DFT results

Q: What does r2SCAN give for Cu3V2Sb4 [P63/mmc] (-0.75% uniaxial strain along [1-100])?
A: The density of states within about 0.4 eV of the Fermi level is 0.429 states/eV per atom, the energy relative to the unstrained cell is 0.583 meV/atom and the uniaxial stress, positive in tension is -1.219 GPa.

Task: estimate the LDA result for GeSiN2O [P21] (+2.4% biaxial strain in the (001) plane, other dimensions held).
Answer: computed smallest direct gap 3.481 eV

Q: What does PBEsol give for NaAlGe [F-43m]?
A: The Poisson's ratio (Hill average) is 0.217, the longitudinal speed of sound in a polycrystal is 5.365 km/s, the transverse speed of sound in a polycrystal is 3.225 km/s and the elastic Debye temperature is 384.8 K.

Task: estimate the PW91 result for PdAu₃Sn [P3m1] ((0001) plane strained biaxially by -1.5%).
Answer: density of states within about 0.2 eV of the Fermi level 0.436 states/eV per atom

Task: estimate the PBE+D4 result for KLiTe2 [P63/mmc].
Answer: lowest optical phonon at the zone centre (negative if imaginary) -44.39 cm⁻¹

Q: What does PET-OMat-S (machine-learned potential) give for zirconium silicon sulfide (ZrSiS) [P4/nmm]?
A: The elastic constant C44 is 87.94 GPa, the Poisson's ratio (Hill average) is 0.214, the longitudinal speed of sound in a polycrystal is 7.179 km/s, the transverse speed of sound in a polycrystal is 4.331 km/s and the elastic Debye temperature is 553.1 K.

Task: estimate the PBE result for Hf₃Zr₅Si₈ [Pm] (keeping the Hf₃Ti₅Si₈ lattice).
Answer: density of states within about 0.4 eV of the Fermi level 0.265 states/eV per atom

Q: What does SevenNet-l3i5 (machine-learned potential) give for TbAu2In [Fm-3m]?
A: The volume is 21.6 Å³/atom.
In experiments on TbAu2In (Fm-3m), the volume is 20.65 Å³/atom (diffraction).

Task: estimate the LDA result for CdHgZn₆S₈ [P3m1].
Answer: electron effective mass 0.14 m_e

Task: estimate the revTPSS result for GeSiO₄ [Cc] ((100) plane strained biaxially by +1%) (remark: doubtful).
Answer: hole mass (harmonic mean over directions) 6.249 m_e

Task: estimate the vdW-DF-C09 result for Tl2MoO6 [P-31m] (on the lattice of In2MoO6).
Answer: computed band gap 1.17 eV

Task: estimate the PET-OMAD-S (machine-learned potential) result for tetragonal BaTiO3 [P4mm] (+1.5% biaxial strain in the (001) plane, other dimensions held).
Answer: energy relative to the unstrained cell 6.667 meV/atom and mean in-plane stress, positive in tension 5.375 GPa

Q: What does PBE+U give for K3MnNiO4 [Cmcm]?
A: The largest spin moment on one atom is 3.790 μB.

Task: estimate the PBE result for Mn₂Al₈Ge [P2₁/c].
Answer: largest spin moment on one atom 0.000 μB

Q: What does LDA give for AgCu₂Sb [P3m1] (+1.5% axial strain in the [11-20] direction)?
A: The computed band gap is 0.00 eV.

Q: What does PBE give for potassium cadmium trichloride (KCdCl₃) [Pm-3m]?
A: The lattice constant a is 5.260 Å, the density is 2.943 g/cm³ and the mean distance to the nearest neighbour is 2.848 Å.
As measured, KCdCl3 (E24, Pnma) has a density of 3.33 g/cm³.

Task: estimate the r2SCAN result for Ti₃IrSi₄ [Pm] ((001) plane strained biaxially by +0.5%).
Answer: volume 14.4 Å³/atom

Q: What does PBE+D3(BJ) give for Mo2S3Se [P3m1] (+3.6% uniaxial strain along [1-100], other dimensions held)?
A: The electron effective mass is 0.62 m_e.

Q: What does SCAN give for CaIn [Pm-3m]?
A: The volume is 28.0 Å³/atom.

Q: What does PBE give for In₅P₃As₂ [I-4m2] (+0.5% axial strain in the [100] direction)?
A: The energy relative to the unstrained cell is 0.152 meV/atom and the uniaxial stress, positive in tension is 0.366 GPa.

Q: What does PBEsol give for Ba₂TiSnO₆ [P4/mmm]?
A: The volume is 13.3 Å³/atom.

Q: What does LDA give for CsCl-type potassium iodide?
A: The Poisson's ratio (Hill average) is 0.285.
Experimentally, KI (rock salt, Fm-3m) has a Poisson's ratio of 0.283 (single crystal, 300 K, Hill average of single-crystal constants, ultrasonic pulse).

Task: estimate the PET-MAD-S 1.6 (machine-learned potential) result for tungsten diphosphide (WP₂) [Cmc2₁] ((001) plane strained biaxially by -1.2%).
Answer: energy relative to the unstrained cell 4.773 meV/atom and mean in-plane stress, positive in tension -4.393 GPa

Task: estimate the PBE result for ZrPtSi [F-43m].
Answer: density 9.082 g/cm³, mean distance to the nearest neighbour 2.653 Å, lattice constant a 6.126 Å and mean distance from the Zr site to its 4 nearest neighbours 2.653 Å